{"formula": "KSbS2", "sg": "R-3m", "xc": "DFT (PBE)", "elastic constant C33 [GPa]": 66.01, "elastic constant C44 [GPa]": 24.40, "Poisson's ratio (Hill average)": 0.250, "longitudinal speed of sound in a polycrystal [km/s]": 4.528, "transverse speed of sound in a polycrystal [km/s]": 2.614, "elastic Debye temperature [K]": 289.4}
{"formula": "GaAsP2", "case": "isolated sheet, +1.5% uniaxial strain along the shortest lattice vector", "xc": "PET-OMAD-S+D3(BJ) (machine-learned potential)", "energy relative to the unstrained cell [meV/atom]": 1.258, "uniaxial stress, positive in tension [N/m]": 0.922}
{"formula": "CuInSn2P4", "sg": "I-4", "case": "uniaxially strained by +1.2% along [001]", "xc": "DFT (PBEsol)", "lattice constant a [Å]": 5.670, "lattice constant c [Å]": 11.52, "density [g/cm³]": 4.838, "mean distance to the nearest neighbour [Å]": 2.375, "shortest distance from P to its first shell of neighbours [Å]": 2.277, "longest distance from P to its first shell of neighbours [Å]": 2.549}
{"formula": "Mg2PBr", "sg": "P3m1", "case": "(0001) plane strained biaxially by -1.2%", "xc": "SevenNet-l3i5 (machine-learned potential)", "volume [Å³/atom]": 23}
{"formula": "Cs2YAgCl6", "sg": "P4/mmm", "case": "P4/mmm chemical order, 33% hetero-pairs", "xc": "DFT (PBEsol)", "energy relative to the Fm-3m order [meV/atom]": 47.93}
{"formula": "SnSiO4", "sg": "C2", "case": "P = 3 GPa", "xc": "DFT-LDA", "remark": "doubtful", "hole mass (harmonic mean over directions) [m_e]": 5.477}
{"formula": "Nd2V2O7", "sg": "Fd-3m", "case": "+3% biaxial strain in the (001) plane", "xc": "DFT (PBEsol)", "remark": "doubtful", "density of states within about 0.4 eV of the Fermi level [states/eV per atom]": 1.344, "energy relative to the unstrained cell [meV/atom]": 19.34}
{"formula": "β-Mn2V2O7", "case": "uniaxially strained by +1.5% along [100]", "xc": "DFT (PBE)", "remark": "doubtful: the gap is so narrow that the bands may be inverted", "hole mass (harmonic mean over directions) [m_e]": 0.822}
{"formula": "Li3Ga", "sg": "Fm-3m", "xc": "DFT (PBEsol)", "remark": "doubtful", "mean distance to the nearest neighbour [Å]": 2.722, "lattice constant a [Å]": 6.285, "mean distance from the Ga site to its 8 nearest neighbours [Å]": 2.722}
{"formula": "Cu6SbAsSe8", "sg": "Amm2", "case": "(001) plane strained biaxially by +0.75%", "xc": "DFT (r2SCAN)", "density of states within about 0.4 eV of the Fermi level [states/eV per atom]": 0.341, "energy relative to the unstrained cell [meV/atom]": 0.543, "mean in-plane stress, positive in tension [GPa]": 0.535}
{"formula": "AlInN2", "sg": "P4/nmm", "xc": "AM05", "remark": "doubtful: it includes the strain energy of another functional's geometry", "formation energy [eV/atom]": -0.5}
{"formula": "SnP3", "sg": "R-3m", "case": "uniaxially strained by +4.5% along [0001]", "xc": "DFT (PBEsol)", "volume [Å³/atom]": 21, "experimental value": "unstrained SnP3 (R-3m): volume = 20.65 Å³/atom (diffraction)"}
{"formula": "BaGa2As2", "sg": "P2_1/c", "xc": "HSE06@PBE", "theoretical smallest direct gap [eV]": 1.877}
{"formula": "Nb6Co16Ge7", "sg": "Fm-3m", "xc": "DFT (PBE)", "volume [Å³/atom]": 13}
{"formula": "W2MoGe2Si4", "sg": "Cm", "xc": "PET-OMAD-S (machine-learned potential)", "remark": "without LO-TO splitting", "highest zone-center phonon frequency [cm-1]": 414}
{"formula": "W3MoS4Se4", "sg": "P3m1", "case": "(0001) plane strained biaxially by -2%", "xc": "GFN1-xTB (tight binding)", "hole mass (harmonic mean over directions) [m_e]": 1.253, "energy relative to the unstrained cell [meV/atom]": 9.570, "mean in-plane stress, positive in tension [GPa]": -4.440}
{"formula": "Ba3ZrTi2O9", "sg": "Cmm2", "case": "(100) plane strained biaxially by +1.6%", "xc": "rigid-ion Morse (force field)", "remark": "doubtful", "volume [Å³/atom]": 14}
{"formula": "CdHgBr2I2", "sg": "Pmm2", "xc": "PBE+D3(BJ)", "volume [Å³/atom]": 37}
{"formula": "Mg2Zn3O5", "sg": "Imm2", "case": "(001) plane strained biaxially by +1%", "xc": "DFT (r2SCAN)", "energy relative to the unstrained cell [meV/atom]": 0.806, "mean in-plane stress, positive in tension [GPa]": 0.946}
{"formula": "Ba3CrMnO6", "sg": "R-3c", "xc": "DFT (r2SCAN)", "net magnetic moment [μB/atom]": 0.6}
{"formula": "Pb3Sn2ZnTe6", "sg": "P4mm", "xc": "DFT (PBEsol)", "formation energy [eV/atom]": -0.3}
{"formula": "Re2S3Se", "sg": "P3m1", "xc": "LDA (VWN)", "density of states within about 0.2 eV of the Fermi level [states/eV per atom]": 0.752}
{"formula": "InAlO3", "sg": "R3m", "case": "cell parameters taken from GaAlO3", "xc": "PBE+D3(BJ)", "remark": "doubtful", "static dielectric constant": 20}
{"formula": "LaYGa2O6", "sg": "R32", "xc": "DFT (PBE)", "lowest optical phonon at the zone centre (negative if imaginary) [cm⁻¹]": -117.2}
{"formula": "TlAl2P3", "sg": "I-4m2", "xc": "WC", "theoretical smallest direct gap [eV]": 0.944}
{"formula": "RbLiBi2O4", "sg": "C2", "xc": "DFT (PBE)", "mean electron effective mass [m_e]": 0.65}
{"formula": "CdZnSSe", "sg": "P3m1", "xc": "Stillinger-Weber (force field)", "volume [Å³/atom]": 24}
{"formula": "C", "sg": "Fd-3m", "case": "-1% uniaxial strain along [001]", "xc": "non-SCC DFTB (tight binding)", "volume [Å³/atom]": 6, "experimental value": "unstrained C (Fd-3m): volume = 5.67 Å³/atom (293 K, diffraction)"}
{"formula": "Ba2ZrTiO6", "sg": "Fm-3m", "case": "-0.8% biaxial strain in the (110) plane", "xc": "DFT (PBEsol)", "remark": "doubtful", "static dielectric constant": 88}
{"formula": "NaLaTi2O6", "sg": "Pmm2", "case": "P = 10 GPa", "xc": "HSEsol", "theoretical band gap [eV]": 3.6}
{"formula": "Li3GaAs2Mo2O14", "sg": "P-1", "xc": "DFT (r2SCAN)", "volume [Å³/atom]": 11}
{"formula": "B3NAs2", "sg": "P3m1", "xc": "PET-OMAD-S (machine-learned potential)", "volume [Å³/atom]": 11}